DFT results

tetragonal Ba2ZrTiO6 [#123] (relaxed from a Pmm2 structure) was studied in DFT-PBE, where its crystal density equals 5.986 g/cm3, its average nearest-neighbour interatomic distance equals 2.206 angstrom, its lattice parameter a equals 5.830 angstrom, its cell length c equals 4.160 angstrom and its minimum nearest-neighbour distance for Ti equals 1.998 angstrom. hexagonal Au2AgSb [#187] was studied in DFT-PBE, where its crystal density equals 12.76 g/cm3, its average nearest-neighbour interatomic distance equals 2.936 angstrom, its lattice parameter a equals 3.140 angstrom, its cell length c equals 9.505 angstrom and its average of the 12 shortest interatomic distances from the Sb site equals 3.119 angstrom. Within DFT-PBE, zinc blende ZnS [#216] is found to have a crystal density of 4.013 g/cm3, an average nearest-neighbour interatomic distance of 2.357 angstrom, a lattice parameter a of 5.443 angstrom and an average of the 4 shortest interatomic distances from the S site of 2.357 angstrom. When it is measured, the density is 4.09 g/cm³ (α, cubic, 293 K) and a = 5.41 Å (quoted from Landolt-Börnstein). Within DFT-PBE, rhombohedral CsCuF2 [#166] is found to have a crystal density of 5.354 g/cm3, an average nearest-neighbour interatomic distance of 2.526 angstrom, a lattice parameter a of 3.780 angstrom, a cell length c of 17.63 angstrom and an average of the 6 shortest interatomic distances from the Cu site of 2.387 angstrom. Within DFT-PBEsol, orthorhombic ordered Nb0.5Ta0.5Si [#25] is found to have a crystal density of 8.768 g/cm3, an average nearest-neighbour interatomic distance of 2.646 angstrom, a lattice parameter a of 3.235 angstrom, a lattice parameter b of 3.984 angstrom, a cell length c of 4.849 angstrom and an average of the 12 shortest interatomic distances from the Nb site of 2.838 angstrom. tetragonal BiLiOS [#129] was studied in PBE+D3(BJ), where its crystal density equals 6.849 g/cm3, its average nearest-neighbour interatomic distance equals 2.359 angstrom, its lattice parameter a equals 3.891 angstrom, its cell length c equals 8.454 angstrom and its average of the 4 shortest interatomic distances from the Bi site equals 2.325 angstrom. Within DFT (LDA), orthorhombic VOF (vanadium(III) oxyfluoride) [#62] is found to have a crystal density of 5.100 g/cm3, an average nearest-neighbour interatomic distance of 1.991 angstrom, a lattice parameter a of 6.947 angstrom, a lattice parameter b of 3.177 angstrom, a cell length c of 5.071 angstrom and a minimum nearest-neighbour distance for V of 1.960 angstrom. Measurements on VOF (rutile, P42/mnm) find a density of 4.41 g/cm³ (X-ray density, X-ray cell). Within DFT-PBEsol, BaPtZnGa [R3m] is found to have a crystal density of 8.103 g/cm3, an average nearest-neighbour interatomic distance of 2.740 angstrom, a lattice parameter a of 4.410 angstrom, a cell length c of 17.06 angstrom and an average of the 11 shortest interatomic distances from the Ba site of 3.482 angstrom. TaTiO4 [Cmmm] was studied in DFT-PBE, where its crystal density equals 7.071 g/cm3, its average nearest-neighbour interatomic distance equals 2.018 angstrom, its lattice parameter a equals 6.678 angstrom, its lattice parameter b equals 6.814 angstrom, its cell length c equals 3.022 angstrom and its average of the 6 shortest interatomic distances from the Ti site equals 2.024 angstrom. Within DFT-PBEsol, tetragonal Y2AgCuCl8 [#81] is found to have a crystal density of 3.363 g/cm3, an average nearest-neighbour interatomic distance of 2.434 angstrom, a lattice parameter a of 6.253 angstrom, a cell length c of 7.990 angstrom and an average of the 4 shortest interatomic distances from the Y site of 2.581 angstrom. TaSi3C2Ge2 [Cm] was studied in DFT-PBEsol, where its crystal density equals 6.459 g/cm3, its average nearest-neighbour interatomic distance equals 2.059 angstrom, its lattice parameter a equals 9.901 angstrom, its lattice parameter b equals 3.001 angstrom, its cell length c equals 7.693 angstrom and its angle between the a and c axes of the conventional cell equals 102.2 deg. monoclinic RuCoNi2 [#12] was studied in DFT (LDA), where its crystal density equals 10.67 g/cm3, its average nearest-neighbour interatomic distance equals 2.460 angstrom, its lattice parameter a equals 8.224 angstrom, its lattice parameter b equals 2.502 angstrom, its cell length c equals 4.263 angstrom and its angle between the a and c axes of the conventional cell equals 100.3 deg. Within DFT-PBEsol, rhombohedral La3ScO6 [#146] is found to have a crystal density of 5.397 g/cm3, an average nearest-neighbour interatomic distance of 2.219 angstrom, a lattice parameter a of 5.946 angstrom, a cell length c of 16.81 angstrom and an average of the 6 shortest interatomic distances from the La site of 2.425 angstrom. monoclinic GeSi5 [#10] was studied in DFT-PBE, where its crystal density equals 2.820 g/cm3, its average nearest-neighbour interatomic distance equals 2.374 angstrom, its lattice parameter a equals 5.508 angstrom, its lattice parameter b equals 3.898 angstrom, its cell length c equals 11.69 angstrom and its angle between the a and c axes of the conventional cell equals 90.02 deg. cubic lead titanate [#221] (Pmmm initial structure) was studied in DFT-PBE, where its crystal density equals 8.051 g/cm3, its average nearest-neighbour interatomic distance equals 2.149 angstrom, its lattice parameter a equals 3.969 angstrom and its minimum nearest-neighbour distance for Pb equals 2.806 angstrom. Measurements on it find a = 3.96 Å (cubic perovskite). Measurements on PbTiO3 (macedonite, tetragonal perovskite, P4mm) find a density of 7.82 g/cm³. monoclinic PdNi3Si4 [#6] was studied in DFT-PBE, where its crystal density equals 6.324 g/cm3, its average nearest-neighbour interatomic distance equals 2.322 angstrom, its lattice parameter a equals 5.308 angstrom, its lattice parameter b equals 3.375 angstrom, its cell length c equals 5.788 angstrom and its angle between the a and c axes of the conventional cell equals 90.29 deg.